DFT results

crystal & symmetry & system & theory & remark & result & measured \\
\hline
Ga2AlP2Sb & Imm2 & (100) surface, 8.0 Å film & HSE06 & - & calculated band-gap energy 1.76 eV & - \\
wurtzite CdTe & P63mc & copper on the cadmium site, site fraction 1/18 & r2SCAN & - & substitutional energy 1.54 eV & - \\
Pd9FeZr2 & P4/mmm & - & PBEsol & - & near-Fermi-level density of states (DOS, window half-width ≈ 0.4 eV) 0.495 states/eV per atom; spin polarisation in the vicinity of the Fermi level -33.29 %; max. atomic spin moment ms 3.450 Bohr magnetons & - \\
GeP & R-3m & - & HSE06+D3(BJ) & doubtful & calculated band-gap energy 0.34 eV & GeP (C2/m): band gap 0.9 eV \\
HgZn2O3 & Fdd2 & (010) surface, 15.3 Å film & r2SCAN & - & mean nearest-neighbour distance 1.961 Å; extent of the slab's atomic coordinates along the surface normal 13.68 Å; minimum nearest-neighbour distance 1.851 Å & - \\
W3TaSe5Te3 & Pm & neutral tellurium-site vacancy (next to 3 W), supercell size: 24 atoms, reference: pure elements & BEEF-vdW & doubtful: it includes the strain energy of another functional's geometry & defect formation enthalpy ΔHf 2.43 eV & - \\
AlGa5N2As4 & Cm & tellurium on the arsenic site (site 4 of 4), site fraction 1/12 & HSE06 & - & near-Fermi-level density of states (DOS, window half-width ≈ 0.4 eV) 0.089 states/eV per atom & - \\
Pb6MgS7 & C2/m & - & MS0 & - & hole effective mass (harmonic mean over directions) 0.275 m0 & - \\